When W$_4$Se$_5$Te$_3$ in Cm ([001] axis strained uniaxially by +1.5%) is calculated with MACE-MPA-0+D3(BJ) (machine-learned potential), the volume per atom is 22.5 Å3/atom. When Ba3FeN3 in P63/m (-1.5% biaxial strain in the (0001) plane) is calculated with MACE-MPA-0 (machine-learned potential), the volume per atom is 22.7 Å3/atom. We ran SevenNet-0 (machine-learned potential) on cotunnite-type PbF$_2$ and found that its volume per atom is 16.8 Å3/atom. In experiments on it, the volume is 15.91 Å³/atom (diffraction). When PtNi$_3$Al$_4$ in R3 (at 6 gigapascals) is calculated with CHGNet 0.3.0 (machine-learned potential), the volume per atom is 12.7 Å3/atom. We ran PET-OMat-S (machine-learned potential) on Ag$_4$In in P-6m2 and found that its volume per atom is 19.2 Å3/atom. We ran PET-OMat-S (machine-learned potential) on RbYCr$_2$O$_6$ in P4/mmm and found that its volume per atom is 11.6 Å3/atom. We ran DFT (PBE) on EuMnO$_2$ in R-3m ((0001) in-plane biaxial strain of +2%) (remark: not the ground state) and found that its volume per atom is 13.9 Å3/atom. When BaCoCO$_2$ in P4/mmm is calculated with DFT (PBE), the volume per atom is 13.0 Å3/atom. When Sn3SiGe4 in Cm (-1.5% uniaxial strain along [010]) is calculated with PET-MAD-S 1.6 (machine-learned potential), the volume per atom is 27.0 Å3/atom. When CuPt-ordered Ga2AsSb in R3m is calculated with SevenNet-l3i5 (machine-learned potential), the volume per atom is 26.5 Å3/atom. When B27 TiSi ((001) in-plane biaxial strain of +1.5%) is calculated with DFT (PBE), the volume per atom is 15.3 Å3/atom. When ZrTi$_3$O$_8$ in P2/m ((100) in-plane biaxial strain of -1.5%) is calculated with DFT (PBE), the volume per atom is 11.1 Å3/atom.